Within DFT-PBE, W2CoNiSi8 (P2/m) is found to have an atomic volume of 14.5 Å³/atom.
Hf2Si3C5 (R3m, no. 160) was studied in DFT (LDA), where its atomic volume equals 12.1 Å³/atom.
SnGeSi2O8 (C2, no. 5) (under biaxial strain of +2% in the (010) plane) was studied in DFT-PBE, where its atomic volume equals 16.7 Å³/atom.
Within PET-OMAD-S (machine-learned potential), CsCl-type CsBr is found to have an atomic volume of 38.1 Å³/atom.
gamma-TiFeH2 (Cmmm, no. 65) (under biaxial strain of -0.8% in the (001) plane) was studied in DFT-PBE, where its atomic volume equals 7.4 Å³/atom. Measurements on unstrained TiFeH2 (P2/m) find a volume of 7.78 Å³/atom (diffraction).
Within PBE+D3, MgZnO2 (Cmmm, no. 65) (under biaxial strain of +0.8% in the (001) plane) is found to have an atomic volume of 12.8 Å³/atom.
Cu2InSb (Pmma, no. 51) was studied in DFT-PBE, where its atomic volume equals 19.5 Å³/atom.
Within PBE+D3(BJ), W2S3Se (P-6m2, no. 187) (P-6m2 ordered phase, 15% dissimilar pairs) is found to have an atomic volume of 18.0 Å³/atom.
Within MACE-MPA-0+D3(BJ) (machine-learned potential), NaInO2 (R-3m, no. 166) is found to have an atomic volume of 15.5 Å³/atom.
GeS (P-6m2) was studied in PET-OMat-S (machine-learned potential), where its atomic volume equals 20.5 Å³/atom. In the lab, GeS (Pnma) shows a volume of 20.48 Å³/atom (diffraction).
Be3AlPBi2 (P-6m2, no. 187) was studied in DFT-r2SCAN, where its atomic volume equals 20.0 Å³/atom.
Within DFT-r2SCAN, RbAsTe2 (P4/mbm, no. 127) is found to have an atomic volume of 35.9 Å³/atom.
BaZn2Sn2 (P4/nmm, no. 129) (under biaxial strain of +2% in the (001) plane) was studied in DFT-PBEsol, where its atomic volume equals 25.4 Å³/atom. In experiments on unstrained BaZn2Sn2 (P4/nmm), the volume is 24.92 Å³/atom (diffraction).
CdZn4Se5 (I-4m2, no. 119) was studied in MACE-MPA-0 (machine-learned potential), where its atomic volume equals 24.9 Å³/atom.
Within DFT-r2SCAN, ZrCrN2 (P4/mmm, no. 123) (under biaxial strain of +0.75% in the (001) plane) is found to have an atomic volume of 11.1 Å³/atom.
Within PET-OMat-S (machine-learned potential), Ta3Nb5C8 (P3m1, no. 156) is found to have an atomic volume of 11.7 Å³/atom.